Simulation summary

Within r2SCAN+rVV10, the (110) surface of BaIrGe3 (I4mm) is found to have a surface energy of 1.3 J/m2.
Within r2SCAN+rVV10, K2ZnI4 (P21/m) is found to have a volume of 40 Å³/atom.
Within PBEsol slabs in finite fields, Ir on BO2-ended BaZrO3 at −2% strain, with Sr and Ti in its skin is found to have a dead layer of 0.329 Å of SiO₂ and a capacitor's equivalent oxide thickness of 1.20 Å.
Within r2SCAN, CaPr2Pt2 intermetallic (R-3, rhombohedral) is found to have a formation energy of -1.0 eV/atom.
Within r2SCAN, potassium sodium copper oxide (KNa2CuO2) (I4mm, tetragonal) is found to have a magnetic moment of 0.0 μB/atom.
Within r2SCAN+rVV10, antifluorite Li2Se is found to have a computed band gap of 3.4 eV.
Within r2SCAN+U, LiCrGe2O6 (Cm, monoclinic) is found to have a magnetic moment of 0.0 μB/atom.
Within r2SCAN, monoclinic NiCo2Se4 is found to have a largest atomic moment of 0.93 μB, a magnetisation of 0.00 T, a size of the spin polarisation at Fermi level of 0.0 % and a lead of parallel spins over the best other order of -41 meV per magnetic atom.
Within r2SCAN, FeBe4Al intermetallic (F-43m, cubic) is found to have a density of 3.63 g/cm³, an energy above competing phases of -48 meV/atom, a cohesive energy of 4.10 eV/atom and a states at Fermi level of 0.26 per eV per atom.
Within r2SCAN+rVV10, Hg3Te2Br2 (I2_13, cubic) is found to have a density of 7.69 g/cm³, an energy above competing phases of -57 meV/atom and a cohesive energy of 1.87 eV/atom. When it is measured, the density is 7.59 g/cm³ (cubic, calculated from X-ray cell).
Within r2SCAN, Lu2Hf intermetallic (C2/m, monoclinic) is found to have a formation energy of 0.1 eV/atom.
cesium rubidium fluoride (CsRbF) (P-3m1, trigonal) was studied in vdW-DF3-opt2, where its computed band gap equals 0.0 eV.
S incorporated on the Cl sublattice in rhombohedral perovskite CsGeCl3 was studied in a hydrogen-like model (on r2SCAN+rVV10's band mass), where its dopant's acceptor level above the valence-band top equals 0.03 eV and its defect's deepest level, from the nearer band edge equals 0.03 eV.
neptunium germanide (NpGe3) (Pm-3m, cubic) was studied in r2SCAN, where its volume equals 19 Å³/atom.
A (001)-oriented surface of lanthanum scandium ruthenium hydride (La2Sc2Ru3H2) (I4/mmm, tetragonal) was studied in r2SCAN, where its work function equals 2.8 eV.
Within r2SCAN+rVV10, thallium gallium fluoride (TlGaF4) (Pnma, orthorhombic) is found to have a formation energy of -2.7 eV/atom.
Within r2SCAN+rVV10, K2PdTe2 (Immm) is found to have a magnetic moment of 0.0 μB/atom.
Within r2SCAN+D4, AuSe (Fmmm) is found to have a barrier to sliding of 0.80 meV/Å² and a barrier to sliding, at the harder gap if there are two of 0.80 meV/Å².
Within our DFT code (PBE), CoSi2 on Si, type B, 1/3 B in plane 1, doped to 2 × 10²⁰ cm⁻³ is found to have an electron barrier of 0.576 eV, a work of separation of 2.65 J/m², a Fermi level's depth in the slab's own bands of 0.0018 eV and a log10 of the p-type contact resistivity of -9.02 Ω cm².
lithium scandium oxide (Li5ScO4) (P2/m, monoclinic) was studied in r2SCAN, where its computed band gap equals 4.5 eV.
ScSBr (F-43m) was studied in PBEsol, where its computed least direct gap equals 1.95 eV.
A (103)-oriented surface of iridium zinc boride (Ir2ZnB2) (I4/mmm, tetragonal) was studied in PBE, where its surface energy equals 1.6 J/m2.
gadolinium iridium phosphide (GdIr2P) (P6_222, hexagonal) was studied in r2SCAN (remark: the magnetic order is undecided), where its magnetic moment equals 1.8 μB/atom.
cerium titanium silicide (CeTi2Si) (Cmcm, orthorhombic) was studied in r2SCAN, where its magnetic moment equals 0.0 μB/atom.
Within r2SCAN+rVV10, Ca3Pb2Bi2O12 (P-31c) is found to have a magnetic moment of 0.0 μB/atom.
Within r2SCAN+D4, GeSe (Pmn2_1, orthorhombic) is found to have a volume of 24 Å³/atom. Measurements on GeSe (Pnma) find a volume of 22.91 Å³/atom (diffraction).
H in Cu (c_Ti = 10000 ppm, T = 150 °C) was studied in VASP (PBEsol), where its migration barrier equals 0.410 eV and its trap's binding energy equals 0.100 eV.
Within r2SCAN, YNi4Cu (P-6m2) is found to have a density of 7.97 g/cm³, an energy above competing phases of 2 meV/atom, a cohesive energy of 4.71 eV/atom and a states at Fermi level of 0.80 per eV per atom.
Within VASP (PBEsol), WS2 containing 10^20.7 Nb atoms/cm³, grown at 1100 °C and anion richness 0.8 (0 = anion-poor, 1 = anion-rich) is found to have a log10 of the holes per cm³ of 20.70 and a supersaturation of -0.184 eV.
Ba3La4O9 (R3) was studied in r2SCAN, where its magnetic moment equals 0.0 μB/atom.
magnesium iridium silicide (MgIrSi) (Pnma, orthorhombic) was studied in PBEsol, where its formation energy equals -0.7 eV/atom.
Within our DFT code (r2SCAN), ZnTe containing 10^18 P atoms/cm³, grown at 900 °C and anion richness 0.4 (0 = anion-poor, 1 = anion-rich) (remark: an upper limit) is found to have a log10 of the compensating charge per cm³ of 12.